DFT results

| formula | space group | system | expt. | functional | result |
|---|---|---|---|---|---|
| Cr3K4F12 | P4/mmm | - | - | PBE | volume 15 Å³ per atom |
| SnO2 | P42/nmc | - | SnO2 (P42/mnm): band gap = 3.5 eV (n-type electrode) | optB86b-vdW | theoretical minimum direct band gap 0.98 eV |
| CsB6 | Pm-3m | - | - | PBE | mass density 3.99 g/cm³; E_hull (compound itself excluded from the hull) 169 meV atom⁻¹; atomisation energy per atom 5.29 eV per atom; total density of states (TDOS) at EF 0.27 per eV per atom |
| BiAgRb2Br6 | Fm-3m | - | - | HSE06 | theoretical band gap 2.1 eV |
| MnSr2Li2O4F3 | P-421m | - | - | r²SCAN+U | heat of formation -2.9 eV per atom |
| GdPb2LiS4 | I4/mmm | - | - | r²SCAN | mass density 6.01 g/cm³; E_hull (compound itself excluded from the hull) 51 meV atom⁻¹; atomisation energy per atom 4.20 eV per atom |
| Sr | Im-3m | - | - | r²SCAN | magnetic moment per atom 0.0 μB per atom |
| CoLiO2 | P-1 | - | - | HSE06 | theoretical minimum direct band gap 2.04 eV |
| Ga6ZnTi3 | Cmmm | - | - | r²SCAN | heat of formation -0.4 eV per atom |
| α-MoMnO4 | - | - | formation enthalpy = -284.8 kcal/mol (298 K, solution calorimetry) | r²SCAN | heat of formation -2.1 eV per atom |
| VFeO4 | I-4 | - | - | PBE+U | magnetic moment per atom 0.0 μB per atom |
| B19 NiTi | - | spin-restricted | NiTi (P21/m): volume = 13.69 Å³/atom (diffraction) | r²SCAN | volume 13 Å³ per atom |
| GeSbH4Cl3 | P1 | - | - | r²SCAN+D4 | heat of formation -0.3 eV per atom |
| Rb2SiOSe2 | C2/m | - | - | HSEsol | volume 30 Å³ per atom |
| Ti2ScCl6 | C2 | - | - | r²SCAN+U+rVV10 | heat of formation -2.0 eV per atom |
| Ni4MnMg | F-43m | - | - | r²SCAN | max. atomic moment 4.01 μB; saturation magnetisation μ_0M_s 0.95 T; modulus of the electron spin polarization P(EF) 56 %; magnetic energy difference ΔE = E_other − EFM (lowest-energy other order) 32 meV per magnetic atom |